1. Pd2V (Immm), with the lattice vectors of TaPd2: PBEsol density of states within about 0.2 eV of the Fermi level 0.990 states/eV per atom, mean Fermi velocity 3.330 10⁵ m/s
2. Pd3Sn (Pm-3m), on the lattice of Ni3Sn: PBEsol density of states within about 0.2 eV of the Fermi level 0.277 states/eV per atom, mean Fermi velocity 3.259 10⁵ m/s
3. ScSe (P63/mmc): PBEsol density of states within about 0.2 eV of the Fermi level 0.673 states/eV per atom, mean Fermi velocity 3.726 10⁵ m/s, shear modulus (Hill average) 54.50 GPa, Young's modulus (Hill average) 136.2 GPa, elastic constant C11 138.7 GPa, elastic constant C12 47.28 GPa
4. Al3Pt2 (P-3m1), under 10 GPa: PBEsol density of states within about 0.2 eV of the Fermi level 0.170 states/eV per atom, Drude plasma energy (mean over directions) 5.581 eV, Drude plasma energy (in the basal plane) 6.088 eV, Drude plasma energy (along c) 4.394 eV, resistivity times mean free path, ρλ (mean over directions) 16.50 10⁻¹⁶ Ω m², resistivity times mean free path, ρλ (in the basal plane) 13.85 10⁻¹⁶ Ω m²
5. NbRu2 (I4/mmm), on the lattice of MoRu2: PBEsol+SOC density of states within about 0.2 eV of the Fermi level 0.890 states/eV per atom, mean Fermi velocity 4.080 10⁵ m/s
6. RuO2 (P42/mnm): PW91 density of states within about 0.2 eV of the Fermi level 0.553 states/eV per atom
7. AuLaGe (P63mc), under 1.5 GPa: LDA (remark: doubtful) density of states within about 0.2 eV of the Fermi level 0.280 states/eV per atom
8. epsilon-ZrH2 (I4/mmm), at 8 GPa: PBEsol density of states within about 0.2 eV of the Fermi level 0.169 states/eV per atom, mean Fermi velocity 4.983 10⁵ m/s, Drude plasma energy (mean over directions) 3.926 eV, Drude plasma energy (in the basal plane) 3.871 eV, Drude plasma energy (along c) 4.034 eV, resistivity times mean free path, ρλ (mean over directions) 19.13 10⁻¹⁶ Ω m²
9. TiSnHfN3 (I4mm): LDA density of states within about 0.2 eV of the Fermi level 0.359 states/eV per atom
10. ScH2 (Fm-3m), on the lattice of TiH2: PW91 density of states within about 0.2 eV of the Fermi level 0.195 states/eV per atom, mean Fermi velocity 6.330 10⁵ m/s
11. VB2 (P6/mmm), on the lattice of TaB2: PBEsol density of states within about 0.2 eV of the Fermi level 0.591 states/eV per atom, mean Fermi velocity 3.780 10⁵ m/s
12. C54 TiSi2 (Fddd), under uniaxial strain of +1.5% in the [010] direction, other dimensions fixed: WC density of states within about 0.2 eV of the Fermi level 0.367 states/eV per atom
13. AuAgI2 (I4/mcm), with the lattice vectors of AgTlI2: r²SCAN density of states within about 0.2 eV of the Fermi level 0.775 states/eV per atom
14. CsCl-type AlRu: PW91 density of states within about 0.2 eV of the Fermi level 0.808 states/eV per atom, mean Fermi velocity 5.469 10⁵ m/s, shear modulus (Hill average) 105.4 GPa, Young's modulus (Hill average) 270.0 GPa, elastic constant C11 318.4 GPa, elastic constant C12 148.8 GPa; vs measured: shear modulus 106 GPa (polycrystal, experimental column of Table 8), Young's modulus 267 GPa (B2)
15. Ni2B (I4/mcm): LDA density of states within about 0.2 eV of the Fermi level 0.579 states/eV per atom
16. NbSiAs (P4/nmm), under 4 GPa: PBEsol density of states within about 0.2 eV of the Fermi level 0.189 states/eV per atom, Drude plasma energy (mean over directions) 2.214 eV, Drude plasma energy (in the basal plane) 2.240 eV, Drude plasma energy (along c) 2.162 eV, resistivity times mean free path, ρλ (mean over directions) 43.78 10⁻¹⁶ Ω m², resistivity times mean free path, ρλ (in the basal plane) 41.72 10⁻¹⁶ Ω m²